| formula | symmetry | system | method | remark | V/N [Å³ per atom] | measured |
|---|---|---|---|---|---|---|
| TiPS3 | R-3 | - | PBE+D3(BJ) | - | 18.1 | - |
| Ni3Li2SbO8 | R-3m | - | CHGNet 0.3.0 (machine-learned potential) | - | 10.6 | - |
| TiTaSi4 | F222 | - | optB86b-vdW | - | 14.4 | - |
| Co3Ru3TiTa | P4mm | -1% biaxial strain in the (001) plane | DFT-PBEsol | - | 12.6 | - |
| ordered Mg0.2Cd0.8O | R3m | - | PBE+D3(BJ) | - | 15.8 | - |
| ordered MgSn0.5Si0.5N2 | C2 | at 8 GPa | DFT-PBE | - | 11.8 | - |
| ordered Si0.5Ge0.5 | P3m1 | at 1 GPa | Tersoff (force field) | - | 21.0 | - |
| Al2PAs | R3m | at 4 GPa | DFT (LDA) | - | 20.5 | - |
| NbVS4 | Cmmm | - | PET-OMat-S (machine-learned potential) | - | 19.3 | - |
| hexagonal WSi2 | P6222 | +2.4% biaxial strain in the (0001) plane | WC | - | 13.8 | unstrained WSi2 (I4/mmm): volume 13.48 Å³/atom (diffraction) |
| In3Sc4N7 | R-3m | R-3m order with 43% unlike pairs | vdW-DF | - | 12.6 | - |
| Os2ScY4Mg | R-3m | - | PET-OMat-S (machine-learned potential) | - | 22.5 | - |
| NiCoLi2O4 | Imma | started as Imma (form 1) | DFT-PBEsol | - | 8.1 | - |
| Zn2SeTe | P3m1 | - | r²SCAN+D3(BJ) | - | 25.0 | - |
| NiPt2Co | Pmmm | - | optB88-vdW | - | 13.5 | - |
| Fe4Sc3Ge2Si2 | Immm | - | DFT-PBE | - | 15.1 | - |
| L12 MgAg3 | Pm-3m | - | DFT-PBEsol | - | 16.9 | volume 17.34 Å³/atom (diffraction) |
| Heusler InAg2La | - | - | vdW-DF-C09 | - | 22.6 | volume 22.90 Å³/atom (diffraction) |
| ordered Ge0.75Si0.25 | P-4m2 | - | vdW-DF | - | 24.6 | - |
| CsICl2 | R-3m | - | DFT (LDA) | - | 31.2 | volume 35.27 Å³/atom (diffraction) |
| ordered In0.25Ga0.25Al0.5N | Pm | - | DFT-PBEsol | - | 11.9 | - |
| Ce | P63/mmc | - | DFT-PBEsol | doubtful | 23.4 | Ce (Fm-3m): volume 34.37 Å³/atom (diffraction) |
| ordered PbTi0.5Zr0.5O3 | P4/mmm | - | DFT-PBE | - | 13.6 | - |
| ZnB4Ge | Pmmm | - | DFT (LDA) | - | 9.2 | - |
| Nb2ZrBa3O9 | P-3m1 | - | MACE-MPA-0 (machine-learned potential) | - | 14.7 | - |
| CaCdPF | P4/nmm | - | r²SCAN+rVV10+SOC | - | 18.1 | - |
| AlYO3 | R-3c | +1% biaxial strain in the (0001) plane | PW91 | - | 10.5 | unstrained AlYO3 (P63/mmc): volume 12.34 Å³/atom (diffraction) |
| Rb2LiLuCl6 | R-3m | - | DFT (r2SCAN) | - | 27.3 | - |
| cubic GeTe | Fm-3m | - | PBE+SOC | - | 27.2 | volume 26.81 Å³/atom (diffraction) |
| MgPb2S2Se | Immm | -1.2% biaxial strain in the (001) plane | revPBE | - | 25.1 | - |
| ordered Sn0.5Ge0.5S0.25Se0.5Te0.25 | Pm | at 3 GPa | rev-vdW-DF2 | - | 24.3 | - |
| HfWO4 | P21 | +2.4% uniaxial strain along [100] | DFT (r2SCAN) | - | 11.0 | - |